First-principles data

| formula | space group | case | theory | remark | n | birefringence | lab value |
|---|---|---|---|---|---|---|---|
| Ba3MgNb2O9 | P-3m1 | - | PBE | of the electrons alone, at long wavelengths | 2.20 | 0.0406 | - |
| Ba3V4O13 | C2/c | - | PBEsol | of the electrons alone, at long wavelengths | 1.89 | 0.0596 | - |
| Sr2Nb2O7 | Cmc21 | - | B3LYP | of the electrons alone, at long wavelengths | 2.01 | 0.108 | refractive index 2.16 (at 589 nm, middle principal value) |
| wurtzite BeO | - | on the r2SCAN structure | r²SCAN with independent particles and G0W0's gap, at 589 nm | - | 1.64 | 0.0117 | refractive index 1.719 (hexagonal, 293 K), size of the birefringence 0.014 (single crystal) |
| corundum-type Cr2O3 | - | on the r2SCAN+U structure | HSE06 | on the structure from r²SCAN+U, of the electrons alone, at long wavelengths | 2.29 | 0.0420 | refractive index 2.551 (hexagonal, at 589 nm) |
| MgO | - | on the r2SCAN structure | HSE06 | on the structure from r²SCAN, of the electrons alone, at long wavelengths | 1.72 | 0.000 | refractive index 1.71 (at about 1-5 um) |
| rhombohedral NdAlO3 | - | - | RPBE | of the electrons alone, at long wavelengths | 2.13 | 0.0335 | - |
| MgTa2O6 | P4_2/mnm | - | RPBE | of the electrons alone, at long wavelengths | 2.24 | 0.0979 | refractive index 2.07 (in the basal plane, direct focusing in a polarizing microscope) |
| scheelite-type SrMoO4 | - | - | r2SCAN | of the electrons alone, at long wavelengths | 1.86 | 0.00171 | refractive index 1.91 (at 589 nm) |
| columbite CaNb2O6 | - | - | r2SCAN | of the electrons alone, at long wavelengths | 2.09 | 0.122 | refractive index 2.08 (fersmite, at 589 nm, middle principal value, natural mineral, about 6 wt% rare-earth oxides and 2 wt% TiO2) |
| chalcostibite CuSbS2 | Pnma | - | PBEsol | of the electrons alone, at long wavelengths | 3.93 | 0.202 | - |
| lead chlorapatite (Pb5(PO4)3Cl) | - | - | HSE06+D3 | of the electrons alone, at long wavelengths | 1.99 | 0.000852 | refractive index 2.06 (pyromorphite, at 589 nm, single value), size of the birefringence 0.008 (pyromorphite, single crystal, at 589 nm) |